DFT results

crystal  space group  system  functional  remark  result  observed
Ca4Hf3O10  No. 139  -  SCAN0  -  theoretical smallest direct gap 6.676 eV  -
Li4Ga2Al2Se3S5  No. 1  -  HSE06 hybrid DFT  -  theoretical smallest direct gap 4.152 eV  -
SnGe3Se3Te  No. 6  -  GW (G0W0 from PBE)  -  theoretical smallest direct gap 0.979 eV  -
Au2Mo2O7  No. 2  lattice parameters set to Ag2Mo2O7 values  PBE0-1/3  doubtful: a control may not isolate what it is meant to, or may not be quite as described  theoretical smallest direct gap 3.902 eV  -
chalcopyrite zinc germanium diarsenide  -  ε_[100] = +1.6%, uniaxial  HSE06 hybrid DFT  -  theoretical smallest direct gap 0.950 eV; energy relative to the unstrained cell 1.390 meV/atom; uniaxial stress, positive in tension 1.301 GPa  unstrained ZnGeAs2 (I-42d): band gap = 1.15 eV
Ba6As3P  No. 8  -  DFT-LDA  -  theoretical smallest direct gap 0.721 eV  -
Cs2MgGe  No. 63  -  MS2  -  theoretical smallest direct gap 0.352 eV  -
InBN2  No. 156  -  HSEsol  -  theoretical smallest direct gap 1.860 eV; hole mass (harmonic mean over directions) 0.512 m_e  -
CaMg5As4  P-3m1  +2% biaxial strain in the (0001) plane  HSE06 hybrid DFT  -  theoretical smallest direct gap 1.667 eV; hole mass (harmonic mean over directions) 0.232 m_e; energy relative to the unstrained cell 7.108 meV/atom; mean in-plane stress, positive in tension 2.503 GPa  -
Sr3ZnO4  Amm2  on the lattice of Ba3ZnO4  HSE06 hybrid DFT  -  theoretical smallest direct gap 2.996 eV; median energy of the optical transitions 8.827 eV  -
In3Al2P5  No. 160  (11-20) in-plane biaxial strain of -3%  DD-r²SCANH  -  theoretical smallest direct gap 2.238 eV  In3Al2P5 (alloy, P63mc): band gap = 2.23 eV (nanostructure, 300 K, photoluminescence)
C2H4N2Se2  P21/c  on the lattice of C2H4N2S2  DD-RSH-CAM+SOC  -  theoretical smallest direct gap 3.511 eV  -
InAlAs2  No. 156  (11-20) in-plane biaxial strain of -1%  GW (G0W0 from r²SCAN)  -  theoretical smallest direct gap 1.616 eV  -
C9H7P3  P-1  -  HSE06+D3(BJ)  -  theoretical smallest direct gap 1.829 eV; hole mass (harmonic mean over directions) 2.009 m_e  -
C5H4N2O3Se2  No. 2  -  HSE06+D3  -  theoretical smallest direct gap 3.363 eV  -
AgScSe2  P3m1  on the lattice of AgAlSe2  HSE06 hybrid DFT  -  theoretical smallest direct gap 1.772 eV; hole mass (harmonic mean over directions) 0.300 m_e  -
Cd4Zn2S3Te3  No. 156  -  SOGGA  doubtful: the gap is so narrow that the bands may be crossed or inverted  theoretical smallest direct gap 0.095 eV  -
PbGeTeO6  No. 188  lattice parameters set to BaGeTeO6 values  mBJ  -  theoretical smallest direct gap 4.208 eV  -
HfSn2S6  No. 12  -  HSE06+D3(BJ)  -  theoretical smallest direct gap 2.010 eV  -
ZrPt2S4Se2  No. 156  -  PBEsol0  -  theoretical smallest direct gap 2.183 eV; median energy of the optical transitions 4.060 eV  -
GeSc4Se7  No. 164  ε_[11-20] = +2.25%, uniaxial  HSE06 hybrid DFT  -  theoretical smallest direct gap 1.847 eV  -
Rb2ZrBr6  No. 225  -  r2SCAN meta-GGA  -  theoretical smallest direct gap 3.100 eV  -
carbon bisulfide (CS2)  No. 60  P = 1 GPa  HISS  -  theoretical smallest direct gap 4.103 eV; hole mass (harmonic mean over directions) 0.983 m_e  -
Ga2Al2SbAs3  No. 156  -  HISS  -  theoretical smallest direct gap 1.046 eV  -